Simulation summary

| formula | symmetry | case | measured | theory | volume [Å^3/atom] |
|---|---|---|---|---|---|
| Ag2CuSn | Pmn21 | at 20 GPa | - | DFT (PBEsol) | 14.8 |
| cubic Mo4GaSe8 | - | (111)-plane biaxial strain: -0.5% | unstrained Mo4GaSe8 (F-43m): volume = 20.26 Å³/atom (diffraction) | PET-OMat-S (machine-learned potential) | 20.7 |
| ordered CdSe0.2Te0.8 | R3m, rhombohedral | (0001)-plane biaxial strain: +1.6% | - | bond-order (force field) | 33.3 |
| In4GaBN6 | Cm, monoclinic | - | - | DFT (r2SCAN) | 12.7 |